When the (11-20) facet of rhombohedral ordered AgCl0.5Br0.5 in #166 (4.1 Å film) is calculated with GLLB-SC, the calculated smallest direct gap is 5.043 eV.
In the lab, WSSe (alloy, P63/mmc) shows an optical gap of 1.77 eV (1 layer, micro-photoluminescence peak). When monoclinic WSSe in #8 is calculated with HSE06@PBE, the calculated smallest direct gap is 1.961 eV.
We ran rev-vdW-DF2 on a two-dimensional crystal of monoclinic ordered W0.5Mo0.5O3 in #6 (1 layer) and found that its calculated smallest direct gap is 2.144 eV.
As measured, In0.5Ga0.5N (alloy, wurtzite, P63mc) has a band gap of 1.75 eV (film, 295 K, optical absorption). When the (11-20) facet of trigonal ordered In0.5Ga0.5N in #156 (6.7 Å film) is calculated with HSE06@PBE, the calculated smallest direct gap is 1.815 eV.
Measurements on bulk Ta2O5 (Amm2) find a band gap of 4.0 eV (powder, diffuse reflectance). We ran HSE06@PBE on the (010) facet of orthorhombic tantala in #59 (13.0 Å film) and found that its calculated smallest direct gap is 3.907 eV.
We ran PBE on a (110) film of AlAs (about 10 Å thick, with P for the outermost As) and found that its calculated smallest direct gap is 1.269 eV.
Experiment gives bulk CuGaS2 (chalcopyrite, I-42d) a band gap of 2.5 eV (298 K, direct). We ran LDA on the (110) facet of gallite (copper gallium sulfide) (3.8 Å film) and found that its calculated smallest direct gap is 2.123 eV.
In the lab, bulk SiO2 (P42/mnm) shows an optical gap of 8.75 eV (single crystal, 290 K, optical absorption threshold). We ran HSE06@PBE on the (110) facet of stishovite (silica) (9.0 Å film) and found that its calculated smallest direct gap is 5.514 eV.
We ran PBE on monoclinic AlNbO4 in C2/m and found that its calculated smallest direct gap is 3.772 eV.
We ran HSE06 on a sheet of InGaSSe in R3m (3 layers) and found that its calculated smallest direct gap is 1.811 eV.
We ran HSE06@PBE on the (100) facet of PbFCl-type BaFI (11.5 Å film) and found that its calculated smallest direct gap is 4.519 eV.
When tetragonal TiZrSr2O6 in #87 is calculated with AM05, the calculated smallest direct gap is 2.573 eV.
We ran HSE06@PBE on a two-dimensional crystal of monoclinic Ga3Se2S in #8 (1 layer) and found that its calculated smallest direct gap is 3.087 eV.
When a (110)-cut slab of lead(II) sulfide (about 8 Å thick) is calculated with HSE06, the calculated smallest direct gap is 2.004 eV.
When the (11-20) surface of ZrSiC2 in P3m1 (6.6 Å film) is calculated with GLLB-SC, the calculated smallest direct gap is 0.679 eV.
We ran HSE06@PBE on trigonal AlGa5N6 in #157 and found that its calculated smallest direct gap is 3.602 eV.
We ran LDA on rhombohedral scandium chloride in #148 and found that its calculated smallest direct gap is 3.671 eV.
When the (010) facet of monoclinic Cd2Pb3Se5 in #12 (9.0 Å film) is calculated with PBEsol, the calculated smallest direct gap is 1.083 eV.
When 1T-HfS2 in P-3m1 is calculated with PBEsol, the calculated smallest direct gap is 1.755 eV.
We ran HSE06@PBE on the (11-20) surface of B3AlN4 in P3m1 (6.7 Å film) and found that its calculated smallest direct gap is 3.519 eV.
In the lab, GaInO3 (C2/m) shows a band gap of 3.3 eV (β-Ga2O3 type, approximate). When monoclinic GaInO3 in #12 is calculated with HSE06@PBE, the calculated smallest direct gap is 3.428 eV.
Experiment gives bulk CsCdBr3 (P63/mmc) an optical gap of 4.1 eV (experimental value quoted from earlier work). We ran TPSS on the (10-10) surface of CsCdBr3 in P63/mmc (13.7 Å film) and found that its calculated smallest direct gap is 3.338 eV.
When a two-dimensional crystal of monoclinic TlAuI4 in #14 (1 layer) is calculated with HSEsol, the calculated smallest direct gap is 1.378 eV.
When bulk V2O5 (Pmmn) is measured, the smallest direct gap is 2.3 eV (powder, diffuse reflectance). We ran PBE+D3(BJ) on a two-dimensional crystal of alpha-vanadium(V) oxide (2 layers) and found that its calculated smallest direct gap is 2.142 eV.
Experiment gives bulk CuInS2 (I-42d) a band gap of 1.54 eV (direct). We ran HSE06 on the (110) facet of chalcopyrite copper indium sulfide in #122 (3.9 Å film) and found that its calculated smallest direct gap is 2.461 eV.
Experiment gives bulk ZnO (wurtzite, P63mc) a band gap of 3.2 eV. When the (10-10) surface of wurtzite ZnO in P63mc (8.4 Å film) is calculated with HSE06@PBE, the calculated smallest direct gap is 2.694 eV.
Experiment gives bulk TiO2 (anatase, I41/amd) a smallest direct gap of 3.98 eV (experiment quoted from earlier work). We ran PBE on the (001) facet of orthorhombic titanium dioxide in #62 (18.0 Å film) and found that its calculated smallest direct gap is 2.826 eV.
We ran PBEsol on a (001) film of KCl (about 12 Å thick, with Na for the outermost K) and found that its calculated smallest direct gap is 4.639 eV.
In experiments on Ga0.25Al0.75N (alloy, wurtzite, P63mc), the band gap is 5.25 eV (film, 300 K, deep-UV photoluminescence). When monoclinic ordered Ga0.25Al0.75N in #8 is calculated with HSE06@PBE, the calculated smallest direct gap is 4.853 eV.
We ran PBEsol on the (100) facet of orthorhombic ordered In0.4Al0.6P in #44 (6.0 Å film) and found that its calculated smallest direct gap is 0.767 eV.
We ran HSE06 on the (110) facet of monoclinic RuOsAs4 in #10 (5.3 Å film) and found that its calculated smallest direct gap is 0.957 eV.
When monoclinic Zn6SeTe5 in #5 is calculated with HSE06@PBE, the calculated smallest direct gap is 2.090 eV.